Simulation summary

Sc4In3N7 (C2/m) was studied in r2SCAN+D3(BJ), where its volume equals 11.8 Å³ per atom.

monoclinic PdNi3SiGe3 (Pm, monoclinic) (+1.2% uniaxial strain along [100]) was studied in DFT (LDA), where its longest distance from Ni to its first shell of neighbours equals 2.834 Å and its mean transverse strain equals -0.420 %.

A 2D sheet of HfSeS was studied in DFT-PBEsol, where its lattice constant a equals 3.649 Å, its mean distance to the nearest neighbour equals 2.568 Å and its height between the outermost atoms equals 3.009 Å.

hexagonal NbVZn4 (P63/mmc, hexagonal) was studied in DFT-PBE, where its volume equals 14.7 Å³ per atom.

Within PBE+D3(BJ), tetragonal In2AsN (P-4m2, tetragonal) (-1% biaxial strain in the (001) plane) (remark: doubtful) is found to have a density of states within about 0.2 eV of the Fermi level of 0.151 states/eV per atom.

tetragonal InGaAl2P4 (P-42m, tetragonal) (-2.4% uniaxial strain along [001]) was studied in HSE06@PBE, where its theoretical smallest direct gap equals 2.380 eV.

Pb2OF2 (Cmmm) was studied in DFT-PBEsol, where its theoretical band gap equals 1.32 eV.

Within DFT-PBEsol, HfZrSi2O8 (Pm) is found to have a theoretical smallest direct gap of 4.362 eV.

SrSnTi2O6 (P4/mmm) was studied in DFT-PBE (remark: doubtful), where its hole mass (harmonic mean over directions) equals 0.842 m_e.

Experimentally, Ga2S3 (Cc) has a volume of 21.34 Å³/atom (294 K, diffraction). Within DFT-PBE, Ga2S3 (R-3c) is found to have a volume of 18.7 Å³ per atom.

As measured, Fe (Im-3m) has a = 2.86 Å (α, bcc, 293 K) and a density of 7.874 g/cm³ (alpha). bcc iron was studied in DFT-PBE, where its lattice constant a equals 2.840 Å, its density equals 8.097 g/cm³ and its mean distance to the nearest neighbour equals 2.459 Å.

Within MS2, a 2D sheet of ordered In0.75Ga0.25Se is found to have an electron effective mass of 0.19 electron masses.